First-principles data

tetragonal In1 N4 Sc1 Y2 in I4/mmm; PBEsol on HSE06 bands+SOC; electron mobility at 300 K (mean over directions) 505.1 cm²/(V s); electron mobility at 300 K (in the basal plane) 417.2 cm²/(V s); electron mobility at 300 K (along c) 680.8 cm²/(V s); hole mobility at 300 K (mean over directions) 82.66 cm²/(V s); hole mobility at 300 K (in the basal plane) 114.1 cm²/(V s); hole mobility at 300 K (along c) 19.82 cm²/(V s)
hexagonal Al1 Ga2 N3 in P6$_3$mc; r2SCAN; lattice constant a 3.157 Å; lattice constant c 15.37 Å; density 5.219 g/cm³; mean distance to the nearest neighbour 1.917 Å
tetragonal P1 Sc2 Se1 in P4/mmm; LDA; elastic Debye temperature 485.7 K
scheelite-type calcium tungsten oxide; DD-r2SCANH+SOC; calculated smallest direct gap 6.988 eV
orthorhombic strontium dioxide (SrO$_2$) in Cmcm, +2.25% strain along [001], no Poisson relaxation; GW (G₀W₀@HSE06); calculated band gap 5.77 eV
monoclinic Ge1 Mg2 Si3 Sr2 Zn2 in C2; PBEsol; bulk modulus 60 GPa
tetragonal Al1 Cu2 Ta1 in P4/mmm; LDA; formation energy -0.04 eV per atom
orthorhombic Mo1 O8 V2 in Cmm2, under biaxial strain of +2% in the (001) plane; LDA; volume 12.6 Å³ per atom [experiment: unstrained Mo1 O8 V2 (Cmm2): volume 13.18 Å³/atom (diffraction)]
InAl3P4 in Amm2, at 6 GPa; r2SCAN; lattice constant a 3.863 Å; lattice constant b 7.731 Å; lattice constant c 10.92 Å; density 3.257 g/cm³; mean distance to the nearest neighbour 2.339 Å; shortest distance from In to its first shell of neighbours 2.451 Å
monoclinic Pb1 Rh10 Sn1 in C2/m, +2% uniaxial deformation along [100]; PET-OMat-S (machine-learned potential); volume 15.4 Å³ per atom
L10 iron platinum; RPA@PBEsol (remark: doubtful: it includes the strain energy of another functional's geometry); formation energy -0.33 eV per atom [experiment: formation enthalpy -45.9 kJ/mol (give or take 0.02)]
tetragonal Ga2 S2 Te1 in I4$_1$md; WC; volume 25.4 Å³ per atom